First-principles data

When Mg₂Hg₂ZnTe₅ in I-4m2 is calculated with r2SCAN, the volume is 33.4 Å³ per atom. When Mg3ZnSeS2Te in Pmm2 (Pmm2 order with 57% unlike pairs) is calculated with PBEsol, the volume is 24.8 Å³ per atom. We ran EAM (force field) on Co3Ag2Cu2 in Cm (at 10 GPa) and found that its volume is 12.5 Å³ per atom. We ran SevenNet-0 (machine-learned potential) on KVCl6 in F-43m (-1% uniaxial strain along [111]) and found that its volume is 30.7 Å³ per atom. We ran PBEsol on InGaAlSb3 in Pm and found that its volume is 26.6 Å³ per atom. When Mg₂BeCd₂HgS₆ in Pm is calculated with SCAN, the volume is 22.3 Å³ per atom. We ran SevenNet-l3i5 (machine-learned potential) on 6H-Ba₃SrTa₂O₉ (+1.6% biaxial strain in the (0001) plane) and found that its volume is 17.3 Å³ per atom. In experiments on unstrained Ba3SrTa2O9 (P63/m), the volume is 16.35 Å³/atom (diffraction). When Sb₄O₃ in R-3m is calculated with r2SCAN+rVV10, the volume is 19.8 Å³ per atom. When IrSn₈ in P-62m is calculated with HSE06, the volume is 25.6 Å³ per atom. We ran r2SCAN on Li₃MgCd₄ in P-4m2 and found that its volume is 18.9 Å³ per atom. When NbVO₅ in P4/nmm (+1% uniaxial strain along [001]) is calculated with PBEsol, the volume is 13.4 Å³ per atom. We ran PBEsol on tetragonal MoB (at 6 GPa) and found that its volume is 10.0 Å³ per atom. Experimentally, MoB (I41/amd) at ambient pressure has a volume of 10.23 Å³/atom (diffraction). When Cu₂CoSiTe₄ in I-42m is calculated with r2SCAN (remark: not the ground state), the volume is 26.0 Å³ per atom. When CrCoPt₆ in P4mm is calculated with PET-OMat-S (machine-learned potential), the volume is 14.7 Å³ per atom. We ran rev-vdW-DF2 on BeSe in P-3m1 and found that its volume is 18.4 Å³ per atom. When UCo₄Al in F-43m is calculated with rMS-RPBEl, the volume is 12.7 Å³ per atom. We ran PBEsol on PtCo3Ga4 in R3 (no spin) and found that its volume is 12.7 Å³ per atom. We ran PBEsol on Cs₂S₅ in C2/m and found that its volume is 28.7 Å³ per atom. Experimentally, Cs2S5 (P212121) has a volume of 31.99 Å³/atom (diffraction). When GaBi in P2/m is calculated with r2SCAN, the volume is 26.2 Å³ per atom. When W₂Mo₂NbCrC₆ in Cm is calculated with PBEsol, the volume is 10.1 Å³ per atom. We ran SOGGA on Pb₅Se₄Te in I4/m and found that its volume is 29.0 Å³ per atom. When La₃Ni₂N₆ in I4/mmm is calculated with PET-OMat-S (machine-learned potential), the volume is 13.4 Å³ per atom. When L12 AlCo₃ (-1.5% biaxial strain in the (001) plane) is calculated with PBEsol, the volume is 10.9 Å³ per atom. We ran PBEsol+D3(BJ) on Cd₂Zn₂SeTe₃ in P-4m2 and found that its volume is 28.2 Å³ per atom. We ran PET-MAD-S 1.6 (machine-learned potential) on Ag₂ZnSiS₂Se₂ in C2 and found that its volume is 22.3 Å³ per atom. When Pt₃PdSe₈ in C2/m is calculated with r2SCAN+D3(BJ), the volume is 22.4 Å³ per atom. We ran PBEsol on Nb₄Co₄SiGe₃ in P-43m and found that its volume is 14.8 Å³ per atom. When CsYbBr₃ in Pm-3m is calculated with WC, the volume is 36.4 Å³ per atom. We ran rev-vdW-DF2 on Ge2ZnO2Cl2 in C2/m and found that its volume is 17.6 Å³ per atom. We ran HSE06 on TaNb2MoC4 in Cm and found that its volume is 10.8 Å³ per atom. We ran r2SCAN+D3(BJ) on C₂H₈N₂ in P2₁/c (at 2 GPa) and found that its volume is 6.1 Å³ per atom. In the lab, C2H8N2 (P21/c) at ambient pressure shows a volume of 7.04 Å³/atom (296 K, diffraction). When VMo3S7Se in Cm (-1% uniaxial strain along [001]) is calculated with HSE06+D3(BJ), the volume is 16.5 Å³ per atom.